DFT results

ordered Ga0.5Al0.5Sb (R3m, No. 160)
functional: PBEsol
a-axis lattice constant: 4.343 Å
unit cell dimension c: 21.27 Å
theoretical density: 4.877 g cm⁻³
average nearest-neighbor distance: 2.655 Å
minimum first-shell distance around Ga: 2.650 Å
largest Ga–ligand distance in the first coordination shell: 2.657 Å

ordered PtCoGe0.5Si1.5 (Pm, No. 6), +1.2% (001) biaxial strain
functional: PBEsol
cell volume per atom: 14 Å3/atom

greenockite (cadmium sulfide)
functional: WC
calculated energy band gap: 1.3 eV
observed: band gap = 2.42 eV (wurtzite, at Γ)

PtNiV2O6 (Pbam)
functional: PBE+U
a-axis lattice constant: 7.394 Å
lattice parameter b: 9.908 Å
unit cell dimension c: 2.999 Å

Sc3AlN4 (Cmmm)
functional: PET-MAD-S 1.6+D3(BJ) (machine-learned potential)
cell volume per atom: 10 Å3/atom

zincblende aluminum antimonide, uniaxial ε_[001] = +3%, ε⊥ = 0
functional: PBEsol
lowest zone-center optical phonon frequency (negative if imaginary): 299.9 cm^-1

potassium graphite (KC8)
functional: RPBE
remark: doubtful
DOS within ~0.4 eV of EF: 0.187 states/eV per atom

Ti-Mn-Sn compound Ti3Mn3Sn2 (P-6m2, No. 187), uniaxial [0001] strain of +1%
functional: revPBE
remark: doubtful
DOS within ~0.2 eV of EF: 1.222 states/eV per atom
electron spin polarization in an energy window around EF: -25.35 %
maximum site-projected spin moment: 2.812 μB

Ta-Co-Cu compound Ta4Co7Cu (C2/m, No. 12)
functional: revPBE
formation enthalpy: -0.1 eV atom⁻¹

ordered Cd0.5Mg0.5Te (P3m1, No. 156), +1.6% (0001) biaxial strain
functional: PBEsol
electron effective mass: 0.11 m0

Nb4C3Si (P6_3/mmc, No. 194), uniaxial [0001] strain of -3%
functional: r2SCAN
uniaxial stress (tension positive): -8.263 GPa

ScTaO2 (scandium tantalum oxide) (Pnnm, No. 58), +1% (100) biaxial strain
functional: PBEsol
a-axis lattice constant: 4.916 Å
lattice parameter b: 6.149 Å
unit cell dimension c: 2.859 Å
theoretical density: 9.912 g cm⁻³
average nearest-neighbor distance: 2.251 Å
minimum first-shell distance around O: 2.251 Å

HfO2 (P3221)
functional: PBEsol
average nearest-neighbor distance: 1.936 Å
a-axis lattice constant: 6.125 Å
unit cell dimension c: 6.722 Å
Hf-site bond length averaged over the 4 nearest neighbours: 1.936 Å

Nd2Ni6As5 (neodymium nickel arsenide) (I4/mmm, No. 139)
functional: PBE
a-axis lattice constant: 4.067 Å
unit cell dimension c: 25.36 Å

Zn2AsBr (R3m, No. 160), uniaxial [11-20] strain of +2.25%
functional: LDA
cell volume per atom: 24 Å3/atom

Hf4AlN3 (P63/mmc), +1% biaxial strain in the (0001) plane
functional: PBE
strain perpendicular to the (0001) plane: -0.738 %

NbTeF2 (P4/mmm, No. 123), +3.6% (001) biaxial strain
functional: PBEsol
lowest zone-center optical phonon frequency (negative if imaginary): 68.35 cm^-1

oldhamite (calcium sulfide)
functional: r2SCAN
calculated energy band gap: 2.8 eV
observed: band gap = 4.41 eV

Sn2PtSSe5, sheet
functional: PBEsol
remark: doubtful
ionization potential: 5.7 eV

YbTiWO6 (ytterbium titanium tungsten oxide) (P4mm, No. 99), in the unit cell of YbSnWO6
functional: r2SCAN
DOS within ~0.2 eV of EF: 0.745 states/eV per atom

Rb2AgBiCl6 (P4/mmm)
functional: PBE
calculated energy band gap: 0.0 eV

boron nitride (BN) (Fmm2, No. 42), uniaxial [100] strain of +1.2%
functional: r²SCAN+rVV10
cell volume per atom: 9 Å3/atom
observed: unstrained BN (F-43m): volume = 5.91 Å³/atom (diffraction)

Fe-Co-Pd-Ni compound FeCo3PdNi3 (P-4m2, No. 115), uniaxial [001] strain of -1.2%
functional: EAM (force field)
cell volume per atom: 12 Å3/atom

ordered Ta0.5Nb0.5B (R-3m, No. 166)
functional: PBE
cell volume per atom: 12 Å3/atom

Li2PdO2 (lithium palladium oxide) (Immm, No. 71)
functional: HSE06+D3(BJ)
calculated energy band gap: 3.1 eV

PbGeCO6 (P2), at 7.5 GPa
functional: HSE06
calculated lowest direct bandgap: 2.369 eV

Mo4S5Se3 (Pm)
functional: PBE+D3(BJ)
minimum first-shell distance around Se: 2.518 Å
largest Se–ligand distance in the first coordination shell: 2.532 Å

HfMoCN (P3m1), -1% biaxial strain in the (0001) plane
functional: LAK
DOS within ~0.2 eV of EF: 0.356 states/eV per atom
average vF: 3.613 10⁵ m/s

Sc2Sn2S5, sheet
functional: WC
ionization potential: 5.7 eV

W3NbS4Te4 (Pm, No. 6), +1.2% (010) biaxial strain
functional: r²SCAN+D3(BJ)
a-axis lattice constant: 6.205 Å
lattice parameter b: 3.270 Å
unit cell dimension c: 13.52 Å
theoretical density: 7.766 g cm⁻³
average nearest-neighbor distance: 2.539 Å
minimum first-shell distance around Nb: 2.423 Å

zinc metasilicate (ZnSiO3) (Ibam, No. 72), uniaxial ε_[100] = +1.5%, ε⊥ = 0
functional: PBEsol
electron effective mass: 0.46 m0

VReS2Te2 (P-6m2, No. 187)
functional: PBE+D3(BJ)
cell volume per atom: 19 Å3/atom